Calculated properties

IrCoAl2 [P4/mmm], +1.2% uniaxial strain along [001]; PBEsol; near-Fermi-level density of states (DOS, window half-width ≈ 0.2 eV): 0.349 states/eV per atom; spin polarisation in the vicinity of the Fermi level: 14.39 %; largest local magnetic moment (spin contribution): 0.173 μB; ΔE vs. the undeformed cell: 1.544 meV/atom; uniaxial stress σ (positive in tension): 3.272 GPa
InGa2SbN4 [P-42m, #111]; SevenNet-l3i5 (machine-learned potential); mean atomic volume: 14.2 Å3/atom
HfCoIr2Si4 [Pm, #6], -1.5% (001) biaxial strain; PBEsol; mean atomic volume: 14.0 Å3/atom
ordered SnS0.5Se0.5 [R-3m, #166]; CHGNet 0.3.0 (machine-learned potential); mean atomic volume: 26.4 Å3/atom
elpasolite CLLC; PBE0@PBE; calculated band gap E_g: 7.33 eV
NaLuO2 [I4_1/amd, #141]; PBEsol; calculated E_g^dir: 3.708 eV
RuCuAg [I4mm, #107]; PET-OMAD-S (machine-learned potential); second-order elastic constant C44: 83.67 GPa; Voigt-Reuss-Hill Poisson ratio ν_VRH: 0.355; longitudinal sound velocity v_l (polycrystalline): 4.848 km/s; polycrystalline transverse sound velocity: 2.300 km/s; Θ_D (elastic): 321.3 K
ordered In0.5Al2.5NAs2 [Pmm2, #25]; PBE; near-Fermi-level density of states (DOS, window half-width ≈ 0.4 eV): 0.047 states/eV per atom
Re3SnC [Pm-3m, #221]; PBEsol (remark: without LO-TO splitting); top zone-centre optical mode: 620 cm^-1
TaNbC2 [Cm]; r²SCAN; near-Fermi-level density of states (DOS, window half-width ≈ 0.4 eV): 0.318 states/eV per atom
ordered Sc0.5In0.5N [C2/m, #12], +1.6% (001) biaxial strain; WC; calculated band gap E_g: 0.95 eV
Ta2CS [R-3m]; PBE; second-order elastic constant C13: 163.7 GPa; second-order elastic constant C33: 343.3 GPa; second-order elastic constant C44: 86.85 GPa; Voigt-Reuss-Hill Poisson ratio ν_VRH: 0.297; longitudinal sound velocity v_l (polycrystalline): 5.232 km/s; polycrystalline transverse sound velocity: 2.814 km/s
SiGe [P3m1], +2.25% shear strain between [1-100] and [0001]; PBEsol; average nearest-neighbor distance: 2.387 angstrom; minimum first-shell distance around Ge: 2.386 angstrom; first-shell Ge bond distance (max.): 2.425 angstrom
zirconium diselenide, 2D form; HSE06; ionization energy: 5.99 eV
indium fluoride [P-3m1, #164], fixed LuF3 cell; HSE06; calculated band gap E_g: 5.29 eV; vs measured: unstrained InF3 (R-3c): band gap 8.2 eV
TiSi3O8 [R-3m, #166], -1.5% (11-20) biaxial strain; PBEsol (remark: doubtful); electron effective mass: 3.66 m0
zirconium silicon telluride [P4/nmm, #129], +1% (100) biaxial strain; PBE+D3(BJ); c: 9.006 angstrom; ρ_calc: 6.570 g/cm^3; average nearest-neighbor distance: 2.780 angstrom; minimum first-shell distance around Zr: 2.800 angstrom; first-shell Zr bond distance (max.): 2.907 angstrom; ε_zz (z normal to the (100) plane): -0.569 %; vs measured: unstrained ZrSiTe (P4/nmm): a = 3.697, c = 9.508 Å (295 K, diffraction); unstrained ZrSiTe (tetragonal, P4/nmm): density 6.309 g/cm³ (X-ray density from lattice parameters)
Zn4SbB3O10 [Cm]; PET-MAD-S 1.6 (machine-learned potential); mean atomic volume: 11.0 Å3/atom
Mg2Co3Cu3C2 [P-4m2, #115], P = 2.5 GPa; PBEsol; near-Fermi-level density of states (DOS, window half-width ≈ 0.2 eV): 0.592 states/eV per atom
RbGaCuP2 [P-4m2, #115]; r2SCAN+SOC (remark: doubtful); near-Fermi-level density of states (DOS, window half-width ≈ 0.2 eV): 0.209 states/eV per atom
ScNbP2I2 [Pm, #6]; HSE06; calculated E_g^dir: 1.333 eV
Ba2SrSO6 [Fm-3m, #225]; PBEsol (remark: doubtful); hole conductivity effective mass (directional harmonic mean): 2.093 m0
PbMgS2 [P3m1]; MACE-MPA-0 (machine-learned potential) (remark: without LO-TO splitting); top zone-centre optical mode: 288 cm^-1
Fe7Co [Cmmm]; MEAM (force field); Hill shear modulus: 80.82 GPa; E_VRH: 211.1 GPa; Voigt-Reuss-Hill Poisson ratio ν_VRH: 0.306; longitudinal sound velocity v_l (polycrystalline): 6.008 km/s; polycrystalline transverse sound velocity: 3.176 km/s; Θ_D (elastic): 466.2 K
ordered Hf0.5Zr0.5C [P4/mmm, #123]; PBE (remark: without LO-TO splitting); top zone-centre optical mode: 549 cm^-1
fcc palladium; rVV10; second-order elastic constant C44: 61.21 GPa; Voigt-Reuss-Hill Poisson ratio ν_VRH: 0.386; longitudinal sound velocity v_l (polycrystalline): 4.381 km/s; polycrystalline transverse sound velocity: 1.891 km/s; Θ_D (elastic): 253.7 K; vs measured: C44 71.73 GPa (single crystal, 300 K), Poisson's ratio 0.39 (fcc), longitudinal speed of sound 4540 m/s (fcc, 293 K), transverse speed of sound 1900 m/s (fcc), Debye temperature 275 K (fcc, 298 K, calorimetric)
ordered Ba3Si0.5Ge0.5O5 [I-42m, #121], +0.5% (110) biaxial strain; r²SCAN (remark: doubtful); electron effective mass: 0.57 m0
SnSi4Ge5 [R3m], -2.25% biaxial strain in the (0001) plane; GFN1-xTB (tight binding); near-Fermi-level density of states (DOS, window half-width ≈ 0.2 eV): 0.090 states/eV per atom; ΔE vs. the undeformed cell: 11.24 meV/atom; average in-plane normal stress (+ tensile, − compressive): -3.227 GPa
rutile tantalum dioxide [P4_2/mnm, #136]; PBE; near-Fermi-level density of states (DOS, window half-width ≈ 0.2 eV): 0.403 states/eV per atom
MgZn2O3 [P6_3mc, #186]; PBEsol; mean atomic volume: 11.8 Å3/atom
theta-TaN [P-6m2]; PBE (remark: without LO-TO splitting); top zone-centre optical mode: 530 cm^-1
PZO [I4/m, #87]; MACE-MPA-0 (machine-learned potential); ΔE_f: -2.57 eV/atom